First-principles data

L21 LuCu$_{2}$In | PET-OMAD-S (machine-learned potential) (remark: without LO-TO splitting) | ω$_{max}$(Γ) 153 cm⁻¹
LiZnN [F-43m] | PET-OMAD-S (machine-learned potential) (remark: without LO-TO splitting) | ω$_{max}$(Γ) 479 cm⁻¹
NbCo$_{2}$Cu [P4/mmm] | MACE-MPA-0 (machine-learned potential) (remark: without LO-TO splitting) | ω$_{max}$(Γ) 241 cm⁻¹
antifluorite Mg$_{2}$Si, (001) biaxial strain, ε = -2.25% | SevenNet-l3i5 (machine-learned potential) (remark: without LO-TO splitting) | ω$_{max}$(Γ) 214 cm⁻¹ [lab value: unstrained Mg2Si (Fm-3m): highest zone-centre phonon 267 cm⁻¹ (at 300 K)]